First-principles data

| Compound | Space group | System | Functional | Remark | Result | observed |
|---|---|---|---|---|---|---|
| Cs3Bi2Cu3O6 | R-3m | - | r²SCAN+rVV10 | - | density 5.85 g/cm³; energy above competing phases 102 meV/atom; cohesive energy 3.73 eV/atom | - |
| TaZr2C2 | C2/c | - | DFT-r2SCAN | - | volume 15 Å³/atom | - |
| Ra2InSb2F | P42/mcm | - | r²SCAN+rVV10 | - | volume 34 Å³/atom | - |
| PbCa3S4 | I4_132 | - | r²SCAN+rVV10 | - | formation energy -2.0 eV/atom | - |
| LiGaSe2 (LGSe) | P-4m2 | - | DFT-HSE06 | - | computed band gap 2.4 eV | LiGaSe2 (Pna21): band gap = 3.3 eV (powder, diffuse reflectance) |
| As15F80P | P-6m2 | - | rev-vdW-DF2 | - | formation energy -2.1 eV/atom | - |
| Cr4AlB4 | Immm | (001) surface | RPBE | on the Cr side of (001), with the saddle 0.18 eV below the gas | barrier to splitting gaseous H2 in RPBE 0.00 eV | - |
| ordered Zn2Be3Ge1.5Si3.5N10 | Pm | carriers: electrons | HSE06 with spin-orbit coupling where it matters | - | mean electron effective mass 0.46 m_e | - |
| Nb9VO25 | I-4 | - | DFT-HSE06 | - | computed least direct gap 3.72 eV | - |
| Ba2Cu5Si2 | C2/m | (001) surface | DFT-r2SCAN | - | work function 2.0 eV | - |
| Bi23MoAs8Te23Se | P1 | (001) surface | r²SCAN+rVV10 | - | surface energy 0.3 J/m2 | - |
| Hg3Re4Nb4Ti4 | I4/mmm | - | DFT-r2SCAN | - | shear modulus 89 GPa; Young's modulus 228 GPa | - |
| Zn15Mg16BaTe32 | I-42m | - | DFT-r2SCAN | - | volume 32 Å³/atom | - |
| Y2Ca2O5 | Cmcm | - | PBE0 | - | formation energy -3.4 eV/atom | - |
| Zr2O3Te | Pcca | ion: O, by: vacancy, directions: 1 | r²SCAN+rVV10 (on a learned potential's structures, which DFT didn't relax again where its forces were small, with any size correction from that potential's own relaxations) | here with no correction for the supercell's size | migration barrier for O by vacancies along the easiest path 0.19 eV | - |
| GeSi3O8 | P3221 | - | an optimally tuned hybrid (PBE-based, with a spin-orbit correction) | - | computed excess of the least direct gap over the band gap, by the optimally tuned hybrid 0.06 eV | - |
| Ba4Sr4Y4Al3SiO17N2F | Cm | - | DFT-r2SCAN | - | volume 14 Å³/atom | - |
| Be3Y2Si5 | P-3m1 | - | DFT-r2SCAN | - | formation energy -0.3 eV/atom | - |
| AlPtNb | Imma | - | DFT-r2SCAN | - | volume 16 Å³/atom | - |
| Os4ZnAl6Si | P4mm | - | DFT-r2SCAN | - | bulk modulus 209 GPa | - |
| orthorhombic nickel monosilicide | Pnma | - | DFT-r2SCAN | - | density 6.06 g/cm³; energy above competing phases -29 meV/atom; cohesive energy 5.12 eV/atom; states at Fermi level 0.25 per eV per atom | density = 5.86 g/cm³ (B31 (MnP type)) |
| Ac2NaSbO6 | P2_1/c | - | DFT-r2SCAN | - | formation energy -2.8 eV/atom | - |
| ZrScGe2 | P2/c | - | r²SCAN+rVV10 | - | volume 19 Å³/atom | - |
| WMg3O6 | R-3 | (01-12)-oriented surface | DFT-r2SCAN | - | surface energy 1.2 J/m2 | - |